DFT results

Compound & Space group & Theory & Volume per atom [A^3/atom] & experiment \\
\hline
Eu5O4(SeO3)2Cl3 & C2/m & DFT-r2SCAN & 16.9 & - \\
monoclinic Pd₄Au₃Zn₂ & C2/m, No. 12 & DFT-r2SCAN & 15.5 & - \\
orthorhombic YNiZn & Pnma, No. 62 & DFT-r2SCAN & 17.6 & - \\
monoclinic Ca₂MgGa₂ & C2/m, No. 12 & DFT-r2SCAN & 25.3 & - \\
triclinic C₂₆H₃₆NiO₄P₂ & P1̄, No. 2 & r2SCAN+rVV10 & 9.2 & - \\
Rb3In3RhO8 & R-3m & DFT-r2SCAN & 15.9 & - \\
trigonal LiCaBiCl₆ & P3̄1c, No. 163 & r2SCAN+rVV10 & 25.7 & - \\
hexagonal Zr₇Co₃ & P6₃mc, No. 186 & DFT-r2SCAN & 19.2 & - \\
tetragonal MnNi₆Zn & P4/mmm, No. 123 & DFT-r2SCAN & 11.1 & - \\
triclinic C₂₄H₂₂FeN₄O₂ & P1̄, No. 2 & r2SCAN+rVV10 & 8.9 & - \\
tetragonal Ba₂Rh₄Sn₃Sb & P4̄m2, No. 115 & DFT-r2SCAN & 23.3 & - \\
orthorhombic LuNiGe₂ & Immm, No. 71 & DFT-r2SCAN & 16.8 & volume = 16.95 Å³/atom (293 K, diffraction) \\